When TaCoRh2 (#123) is calculated with HISS, the lowest optical phonon at the zone centre (negative if imaginary) is 137.1 cm⁻¹. When WO3 (monoclinic) is measured, the band gap is 2.6 eV (approximate value). We ran HISS on WO3 (#113) and found that its calculated band gap is 3.21 eV. We ran DFT-r2SCAN on ordered Ta0.75Nb0.25CoSi (#215) and found that its calculated band gap is 1.36 eV. When AsSeCl (P21/m) is calculated with AFQMC, the cohesive energy is 2.679 eV/atom. We ran HSE03+SOC on AuAlSe2 (#166) (constrained to the AuAlS2 lattice) and found that its calculated smallest direct gap is 2.519 eV. When Ta2WAl (#225) is calculated with DFT-r2SCAN, the density of states within about 0.2 eV of the Fermi level is 1.091 states/eV per atom, the mean Fermi velocity is 2.672 10⁵ m/s, the Drude plasma energy (mean over directions) is 4.460 eV and the resistivity times mean free path, ρλ (mean over directions) is 8.243 10⁻¹⁶ Ω m². We ran DFT-HSE06 on CuCd2As2O8 (#2) and found that its lattice constant a is 5.027 Å, its lattice constant b is 5.755 Å, its lattice constant c is 7.048 Å, its density is 5.189 g/cm³, its mean distance to the nearest neighbour is 1.784 Å and its mean distance from Cd to its 5 nearest neighbours is 2.272 Å. When ordered Al0.25In0.75P0.5As0.25Sb0.25 (#1) is calculated with MACE-MPA-0+D3(BJ) (machine-learned potential), the lowest optical phonon at the zone centre (negative if imaginary) is 59.42 cm⁻¹. When ordered AuInS1.5Se0.5 (#5) is calculated with DFT-PBEsol, the bulk modulus is 33 GPa. When Sn6PbSi3 (#160) is calculated with PET-OMAD-S (machine-learned potential), the bulk modulus is 45 GPa. We ran DFT-r2SCAN on TiWPtAl3 (#38) ([010] axis strained uniaxially by -2%) and found that its lattice constant a is 4.223 Å, its lattice constant b is 3.566 Å, its lattice constant c is 11.93 Å, its density is 9.386 g/cm³, its mean distance to the nearest neighbour is 2.620 Å and its shortest distance from W to its first shell of neighbours is 2.606 Å. When CrO2 (P42/mnm) is measured, the volume is 9.50 Å³/atom (diffraction). When fluorite-type CrO2 (#225) is calculated with DFT (LDA), the volume is 8.2 Å³ per atom.